First-principles data

compound  symmetry  case  method  result  experiment
Mg2SnO4  C2/m  +1.5% uniaxial strain along [100]  RS-DDH  calculated smallest direct gap 5.402 eV  -
UPtIn  P6̄2m  biaxially strained by +3% in the (101̄0) plane  SevenNet-l3i5 (machine-learned potential)  E(ε) − E(0) 12.95 meV/atom; mean in-plane stress σ_∥ (positive = tensile) 3.051 GPa  -
Sc₂C₃N₆  R3̄c  10 GPa  r2SCAN  electron band mass 1.11 m_e  -
Sn₂CdHgS₄  P2/m  -  PBEsol  volume 24.3 Å3/atom  -
rutile WO₂  P4₂/mnm  -  PBEsol  volume 10.9 Å3/atom  WO2 (P21/c): volume = 11.09 Å³/atom (diffraction)
Sn3S2Te4  P3m1  -  rev-vdW-DF2  volume 28.3 Å3/atom  -
Ne  Im3̄m  2 GPa  HSE06+D3  calculated smallest direct gap 15.12 eV  Ne (solid, Fm-3m) at ambient pressure: band gap = 21.6 eV
InGa₃BP₅  R3m  biaxially strained by -0.75% in the (112̄0) plane  PBEsol  volume 19.2 Å3/atom  -